DFT results

LDA predicts that zinc-blende Sn₀.₅Ge₀.₅ has a computed bandgap energy of 0.0 eV. HSE06@PBE predicts that rhombohedral SnMgN₂ in No. 166 (at the lattice parameters of MgGeN₂) has a computed bandgap energy of 4.6 eV. Experimentally, unstrained SnMgN2 (alloy, Fm-3m) has a band gap of 2.3 eV. PBEsol gives zinc-blende AlP a computed bandgap energy of 1.5 eV. In the lab, it shows a band gap of 2.41 eV (zincblende, 298 K, indirect). GW (G0W0 from PBE) predicts that trigonal AlGaScN₃ in No. 156 (at the lattice parameters of ScInAlN₃) has a computed bandgap energy of 2.5 eV. WC gives HfTaC in P3m1 a computed bandgap energy of 0.0 eV. WC gives hexagonal WHfN₂ in No. 187 a computed bandgap energy of 0.0 eV. PBEsol predicts that TlBr in Fm-3m (on the lattice of TlCl) has a computed bandgap energy of 1.3 eV. When unstrained TlBr (Pm-3m) is measured, the band gap is 2.68 eV. GW (G0W0 from PBE) gives cubic FeVSb a computed bandgap energy of 0.5 eV.